SbAsS₃ (Pnma) was studied in r2SCAN+rVV10, where its bulk modulus equals 28 GPa. ScNbFe₄ (F4̄3m) was studied in r²SCAN, where its magnetic moment per atom equals 1.2 μB/atom. When Sc0.5Nb0.5Fe2 (alloy, P63/mmc) is measured, the saturation moment per atom is 0.1433 μB (4 K, magnetometry). Within r²SCAN, TlGeF₅ (C2/c) is found to have a cell volume per atom of 16 Å^3/atom. Within HSE06, TbSb₃Te₆ (P2₁/m) (remark: 4f levels left out) is found to have a calculated VBM–CBM gap of 0.7 eV. Within r²SCAN, the (011̄5) facet of Ba₃Ta₂O₈ (R3̄m) is found to have an ionisation energy of 6.2 eV. Within r2SCAN+U, Sr₁₅Cu₈CdO₂₄ (C2) is found to have a calculated density of 5.59 g/cm3 and an E_compound − E_competing phases of 11 meV per atom. AgC₃ON₃ (Pbca) was studied in r²SCAN, where its depth of the hole polaron level equals 0.42 eV and its energy gain upon hole self-trapping equals 0.15 eV. Within LDA against the same mixture relaxed again, Hf3Ir (I-42m) (compare: mixture) is found to have an energy above the competing phase assemblage in the local-density approximation of -9 meV per atom. Within r2SCAN+rVV10, BaInAlSe4 (P4/nbm) (remark: no self-trapped carrier was found) is found to have an energy gain upon hole self-trapping of 0.00 eV. Within r²SCAN, a v_O⁰ center in double perovskite La₂MnTiO₆ is found to have a vacancy-induced Δμ_tot of 0.00 Bohr magnetons. AgCuZnSiTe₄ (I4̄) was studied in HSE06, where its calculated minimum direct band gap equals 1.66 eV. La₃Al (Pm3̄m) was studied in r²SCAN, where its cell volume per atom equals 31 Å^3/atom. KTl2BSe3 (P21/m) was studied in r2SCAN+rVV10, where its calculated density equals 6.01 g/cm3, its E_compound − E_competing phases equals 5 meV per atom and its atomization energy per atom equals 3.47 eV per atom. Within r²SCAN, a dilute solid solution of carbon in ZnHf₄N₃ (P6₃/mmc) is found to have a solution energy of C on the N site of -2.18 eV, an E_sol(C_N) at the solubility limit of -0.12 eV and a change in supercell volume on replacing one nitrogen atom with carbon of 1.8 Å^3. V₁₂CuGe₃ (Pmmm) was studied in r²SCAN, where its magnetic moment per atom equals 0.0 μB/atom. Co₂FeO₄ (Imma) was studied in HSE06, where its calculated minimum direct band gap equals 2.60 eV, its calculated density equals 5.63 g/cm3 and its E_compound − E_competing phases equals 25 meV per atom. Y₃AsTe₃ (P2₁/m) was studied in r2SCAN+rVV10, where its calculated VBM–CBM gap equals 0.0 eV. Bi2Te2S (R-3m) was studied in HSE06+D3, where its formation energy per atom equals -0.3 eV per atom. Cu₇MgSb₈F₄₈ (Fm3̄m) was studied in r²SCAN, where its bulk modulus equals 67 GPa. Within r²SCAN, La₃₁Zr (Pm3̄m) is found to have a calculated VBM–CBM gap of 0.0 eV. γ-In₂Se₃ was studied in r2SCANh, where its magnetic moment per atom equals 0.0 μB/atom. Within r²SCAN, FeCo2Sn3 (Cmmm) is found to have a bulk modulus of 118 GPa. Within r²SCAN, the (001) facet of Hf₃Te (P4/nmm) is found to have a surface energy of 0.1 J m⁻². Within r²SCAN, the (411) facet of TaMo₄Si₃ (I4/mcm) is found to have a surface energy of 2.5 J m⁻².